DFT results

| formula | symmetry | system | lab value | theory | mean atomic volume [Å³ per atom] |
|---|---|---|---|---|---|
| Rh$_2$CoSe$_4$ | Fd$\bar{3}$m | - | - | r²SCAN+rVV10 | 19.4 |
| Fe$_2$CdF$_6$ | C2/c | - | - | r2SCAN meta-GGA | 11.5 |
| MgSbAsO$_6$ | P312 | - | - | r2SCAN meta-GGA | 10.8 |
| LiTmTe$_2$O$_6$ | R3 | - | - | r²SCAN+rVV10 | 15.6 |
| VCdF$_4$ | I4$_1$md | - | - | r2SCAN meta-GGA | 13.8 |
| As2FeV | Pmc21 | - | - | r2SCAN meta-GGA | 15.5 |
| Al$_2$Ga$_2$CuNi$_5$ | R$\bar{3}$m | - | - | r2SCAN meta-GGA | 11.6 |
| Zn$_2$CuIrLi$_2$ | P$\bar{3}$m1 | - | - | r2SCAN meta-GGA | 13.1 |
| Bi$_2$Mn$_2$MgSr$_2$O$_2$ | I4/mmm | - | - | r2SCAN meta-GGA | 20.7 |
| NaFeCr2O8 | C2/m | - | - | r²SCAN+U | 13.4 |
| PtPd$_8$Se | Cmmm | - | - | DFT (PBE) | 16.0 |
| sulfate of potash (K$_2$SO$_4$) | Cmc2$_1$ | - | K2SO4 (Pnma): volume 15.52 Å³/atom (296 K, diffraction) | DFT (PBE) | 17.9 |
| spinel diiron nickel tetraoxide | Fd$\bar{3}$m | - | - | r2SCAN meta-GGA | 10.6 |
| CsPbO$_4$C | P1 | - | - | r²SCAN+rVV10 | 17.0 |
| Mg$_2$CaSb$_2$ | P$\bar{3}$m1 | - | volume 28.51 Å³/atom (diffraction) | r2SCAN meta-GGA | 28.5 |
| Fe$_2$Co$_2$Sr$_4$O$_{11}$ | Pmm2 | - | - | r2SCAN meta-GGA | 12.0 |
| (H$_3$O)H$_2$SO$_4$(HSO$_4$)·H$_2$O | P1 | spin-restricted | H4SO5 (P21/c): volume 9.63 Å³/atom (160 K, diffraction) | r2SCAN meta-GGA | 10.2 |
| Be$_3$Pd$_2$Fe | P4/mmm | - | - | r2SCAN meta-GGA | 10.7 |
| Mg2CrRuO6 | P-31c | - | - | r²SCAN+rVV10 | 10.1 |
| Al$_4$TiZr$_2$Si$_3$ | Cmmm | - | - | DFT (PBE) | 16.7 |
| K3P7 | R3c | - | - | HSE06 hybrid DFT | 30.0 |
| TaTiN$_2$ | I4$_1$/amd | - | - | r2SCAN meta-GGA | 10.1 |
| Sn$_2$CrBa$_3$O$_9$ | C2/m | - | - | r²SCAN+U | 13.4 |
| RbNiO3 | P63/mmc | - | - | r2SCAN meta-GGA | 15.0 |
| Ag$_3$F$_8$ | P$\bar{1}$ | - | Ag3F8 (P21/c): volume 13.71 Å³/atom (diffraction) | r2SCAN meta-GGA | 15.3 |
| BeSiO$_3$ | P4$_2$/ncm | - | - | HSE06 hybrid DFT | 8.6 |
| CuLuS$_2$ | R$\bar{3}$m | - | CuLuS2 (Pnma): volume 20.06 Å³/atom (diffraction) | HSEsol | 17.9 |
| BiSbSi$_2$Se$_6$ | R3 | - | - | rev-vdW-DF2 | 26.9 |
| LiBaSF | P4/nmm | - | - | HSE06 hybrid DFT | 19.9 |
| SnAuLi$_2$ | F$\bar{4}$3m | - | volume 16.68 Å³/atom (diffraction) | r2SCAN meta-GGA | 17.0 |
| Li2O | Pnma | - | Li2O (Fm-3m): volume 8.19 Å³/atom (diffraction) | r2SCAN meta-GGA | 7.6 |
| MoCsCl$_4$ | Cmcm | - | - | r²SCAN+U+rVV10 | 31.3 |